r²SCAN predicts that Ge2VSbTe5 (P3m1, no. 156) (-1.6% biaxial strain in the (0001) plane) has a net magnetic moment μ of 0.2 μB per atom.

HSE06@PBE predicts that K2CaZnF6 (P4/mmm, no. 123) has a calculated electronic band gap of 7.2 eV.

PBE+D3(BJ) gives AgHgAsS3 (Cc) (+0.5% biaxial strain in the (001) plane) (remark: doubtful) an orientationally averaged effective hole mass (harmonic average) of 1.163 m_0.

PBEsol gives Hf2Ag (I4/mmm, no. 139) (+3% biaxial strain in the (001) plane) a volume of 20 Å³/atom.

PBE+D3(BJ) gives Mo2S3Se (Imm2) (+3% biaxial strain in the (001) plane, other dimensions held) a strain-induced change in total energy of 12.84 meV per atom and a mean in-plane normal stress in the tension-positive convention of 3.740 GPa.

PBEsol gives Li2ThN2 (P-3, no. 147) (remark: without LO-TO splitting) a maximum zone-center phonon frequency (no LO-TO splitting) of 560 cm^-1.

optB88-vdW gives SnGe4Pb (C2) a volume of 26 Å³/atom.

HSE06 predicts that Be3P2 (Ia-3, no. 206) has a calculated smallest valence-to-conduction band gap at the same k-point of 1.483 eV.

PBEsol gives W2MoSi6 (C222, no. 21) (at 16 GPa) a lattice parameter along the a axis of 4.480 Å, a unit-cell parameter b of 7.767 Å, a c-axis lattice parameter of 6.473 Å, a ρ_calc of 9.322 g/cc, a mean nearest-neighbour distance of 2.507 Å and a min. Mo–1NN distance of 2.515 Å.

LAK gives Ta3WO8 (Cmmm, no. 65) a density of electronic states g(E) within roughly 0.4 eV on either side of the Fermi level of 0.383 states/eV per atom.

r²SCAN predicts that K2CrMnF8 (P21/c) has a max. atomic spin moment ms of 3.750 μ_B.

PBE gives CsCl-type AgLi a density of electronic states g(E) within roughly 0.2 eV on either side of the Fermi level of 0.292 states/eV per atom, a Hill-averaged shear modulus GH of 13.61 GPa, a modulus of elasticity (Hill average) of 36.87 GPa, a C11 of 47.18 GPa, a C12 of 39.88 GPa and a C44 of 30.05 GPa.

Stillinger-Weber (force field) gives Zn5Se2Te3 (R3m, no. 160) (-2% biaxial strain in the (10-10) plane) a volume of 25 Å³/atom.

Tersoff (force field) gives CSi3 (P3m1, no. 156) (+0.5% uniaxial strain along [0001]) a volume of 14 Å³/atom.

PBE+U gives VF2 (P42/mnm) (-1% biaxial strain in the (001) plane) a volume of 13 Å³/atom. Measurements on unstrained VF2 (P42/mnm) find a volume of 12.44 Å³/atom (diffraction).

PBE0@PBE predicts that wurtzite AlN (P63mc, no. 186) has a calculated electronic band gap of 6.2 eV. Measurements on it find a band gap of 5.9 eV.